Calculated properties

## tetragonal diiron arsenide(100) slab (space group P4/nmm, #129), t_film = 7.3 Å
MACE-MPA-0 (machine-learned potential) results
surface energy σ: 1.20 J m-2

## antifluorite Mg2Ge (space group Fm-3m), (111) surface, 7.3 Å film
WC results
ionization potential: 3.39 eV

## ordered Sn0.5Si0.5O2 (space group P2_1, #4)
DFT (PBE) results
mean atomic volume: 16.6 Å³ per atom

## ordered In0.5Ga0.5N(11-20) slab (space group R3m, #160), t_film = 5.1 Å
DFT (PBE) results
surface energy σ: 1.34 J m-2

## BaSrTi2O6 (space group Fm-3m)
PET-OMat-S (machine-learned potential) results
mean atomic volume: 12.7 Å³ per atom

## InAlPAs (space group P3m1), neutral Al-on-In antisite (site 3 of 3), 36-atom cell
r2SCAN meta-GGA results
average outward relaxation of the first-neighbor shell around the defect: -0.147 Å
maximum atomic displacement in the host lattice: 0.167 Å

## AgCu2Al3O6 (space group C2/m)
DFT (PBEsol) results
me*: 0.62 m_0

## yttrium scandium indium nitride YScInN3 (space group I4mm, #107), (110) face, t_film = 7.0 Å
r2SCAN meta-GGA results
surface energy σ: 1.03 J m-2

## mercury zinc telluride Hg2ZnTe3 (space group Imm2, #44), (010) face, t_film = 20.6 Å
HSEsol results
electron affinity (EA): 4.65 eV

## cubic mercury(II) telluride(110) slab (space group F-43m, #216), t_film = 6.9 Å
HSEsol results
theoretical lowest direct band-gap energy E_dir: 1.377 eV
experimental value: bulk HgTe (F-43m): band gap 0 eV (a semimetal, at an unstated temperature)

## gallium tin germanide GaSn7Ge8 (space group Cm, #8), near pair
PW91 results
remark: doubtful
average DOS within approximately ±0.4 eV of the Fermi level: 0.189 states/eV per atom

## hafnium zirconium titanium oxide HfZr2TiO8 (space group Pm, #6), point defect N_O (site 6 of 8), on 1 of 16 sublattice sites
DFT (PBEsol) results
remark: doubtful
total spin moment ms of the cell: 1 μB
maximum site-projected spin moment: 0.523 μB

## iridium platinum silicide IrPt3Si4 (space group Pm, #6)
BLYP results
remark: doubtful: it includes the strain energy of another functional's geometry
ΔEf: -0.47 eV atom⁻¹

## Li2In2SeS3 (space group C2), Sn substituting for In, 25% Sn
r2SCAN meta-GGA results
unit-cell parameter a: 12.91 Å
b-axis lattice constant: 5.734 Å
unit cell dimension c: 5.823 Å
⟨d⟩ from the doped site to its 4 NNs: 2.618 Å
volume change per atom: 1.655 %

## copper indium aluminum oxide Cu2InAlO4 (space group C2/m, #12), (010) face, t_film = 6.1 Å
DFT (PBE) results
theoretical band gap: 0.38 eV

## Pb3STe2 (space group P-3m1, #164)
PET-MAD-S 1.6 (machine-learned potential) results
mean atomic volume: 32.1 Å³ per atom

## triniobium octabromide (space group R-3m, #166), isolated sheet, N = 2 layers
PBE+D3(BJ) results
ionization potential: 4.49 eV

## TiWNi4 intermetallic (space group C2/m, #12), (100) face, t_film = 11.6 Å
DFT (PBEsol) results
surface energy σ: 2.91 J m-2

## C38-type manganese aluminum germanide(100) slab, t_film = 5.8 Å
DFT (PBEsol) results
work function: 4.64 eV

## wurtzite BP (space group P63mc), (10-10) surface, 11.0 Å film
DFT (PBEsol) results
surface energy σ: 1.67 J m-2

## GeSi2C2Sn (space group P3m1, #156), point defect V_Sn^0, 24-atom simulation cell
PBE+D3(BJ) results
average DOS within approximately ±0.4 eV of the Fermi level: 0.227 states/eV per atom

## CoPdGeSi(110) slab (space group P4mm, #99), t_film = 4.6 Å
DFT (PBE) results
mean distance to the closest neighbouring atom: 2.343 Å
geometric slab thickness excluding atomic radii: 2.532 Å
shortest interatomic distance: 2.217 Å

## ordered Hf0.5Zr0.5N (space group C2/m, #12)
DFT (PBE) results
shortest interatomic distance: 2.247 Å

## ditantalum pentoxide (space group Pbam, #55), point defect Nb_Ta, on 1 of 8 sublattice sites
DFT (PBEsol) results
remark: doubtful
substitutional energy: 0.44 eV

## Rh2O3(II)-type diindium trioxide(010) slab, t_film = 8.4 Å
HSE06@PBE results
ionization potential: 7.64 eV
experimental value: In2O3 (Ia-3): ionisation energy 8.15 eV

## β-tritin tetranitride
DFT (PBEsol) results
remark: doubtful
lowest zone-center optical phonon frequency (negative if imaginary): 31.78 cm-1

## VGaO3 (space group R32)
PET-OMat-S (machine-learned potential) results
GH: 73.45 GPa
Hill Young's modulus EH: 195.8 GPa
second-order elastic constant C11: 315.9 GPa
second-order elastic constant C12: 170.1 GPa
second-order elastic constant C13: 129.4 GPa
second-order elastic constant C33: 277.4 GPa

## Si6CN7 (space group P1, #1), near pair
r2SCAN meta-GGA results
theoretical maximum gap around the Fermi energy: 3.004 eV
theoretical energy of the lowest unoccupied state relative to the highest occupied state: 1.415 eV

## Au2AgSn intermetallic (space group P-6m2, #187), (11-20) face, t_film = 6.2 Å
PBEsol+D3(BJ) results
theoretical band gap: 0.00 eV

## Sn2GeSiO8 (space group P2, #3), point defect In_Ge, on 1 of 4 sublattice sites
r2SCAN+D3(BJ) results
total spin moment ms of the cell: 1 μB
maximum site-projected spin moment: 0.105 μB

## carbon(10-11) slab (space group R-3, #148), H-terminated 3.9 Å slab
r2SCAN meta-GGA results
ionization potential: 4.79 eV

## B2 PdCu (space group Pm-3m, #221)
DFT (PBE) results
remark: doubtful
average DOS within approximately ±0.4 eV of the Fermi level: 0.650 states/eV per atom